- Cu8Si (Fm-3m), compare: mixture: LDA V_LDA 11.11 Å³/atom, E_form calculated within the LDA -0.038 eV/atom
- tetragonal LiLuO2 (I41/amd), compare: structure: LDA V_LDA 11.28 Å³/atom, E_form calculated within the LDA -3.238 eV/atom
- rhombohedral NaAl(CO3)2 (R-3), compare: mixture: LDA V_LDA 9.26 Å³/atom, E_form calculated within the LDA -2.246 eV/atom
- chalcopyrite BeCN2 (I-42d), compare: structure: LDA V_LDA 5.93 Å³/atom, E_form calculated within the LDA -0.747 eV/atom
- triclinic Ba2CaRuSb3 (P1), compare: mixture: LDA V_LDA 30.50 Å³/atom, E_form calculated within the LDA -0.821 eV/atom
- gamma-CuI (F-43m), compare: mixture: LDA V_LDA 25.19 Å³/atom, E_form calculated within the LDA -0.110 eV/atom [observed: volume 29.08 Å³/atom (diffraction), formation enthalpy -67.8 kJ/mol (298.15 K)]
- orthorhombic YFe10Ge2 (Immm), compare: mixture: LDA V_LDA 11.92 Å³/atom, E_form calculated within the LDA -0.069 eV/atom, highest LDA on-site magnetic moment 2.01 Bohr magnetons
- trigonal Sr3NiPt5 (P-3m1), compare: mixture: LDA V_LDA 18.34 Å³/atom, E_form calculated within the LDA -0.783 eV/atom
- Ta2ReOs (Fm-3m), compare: elements: LDA V_LDA 15.52 Å³/atom, E_form calculated within the LDA -0.319 eV/atom
- tetragonal ordered MnHg0.5Cd0.5 (I4/mmm), compare: mixture: LDA V_LDA 15.68 Å³/atom, E_form calculated within the LDA 0.471 eV/atom, highest LDA on-site magnetic moment 3.34 Bohr magnetons
- YPt (Cmcm), compare: structure: LDA V_LDA 20.91 Å³/atom, E_form calculated within the LDA -1.252 eV/atom [observed: YPt (Pnma): formation enthalpy -208 kJ/mol (powder, direct synthesis calorimetry at 1473 K)]
- β-B2O3 (Cmc21), compare: structure: LDA V_LDA 7.29 Å³/atom, E_form calculated within the LDA -2.732 eV/atom [observed: B2O3 (P3121): volume 9.05 Å³/atom (diffraction); B2O3 (hexagonal, P3121): formation enthalpy -1272 kJ/mol]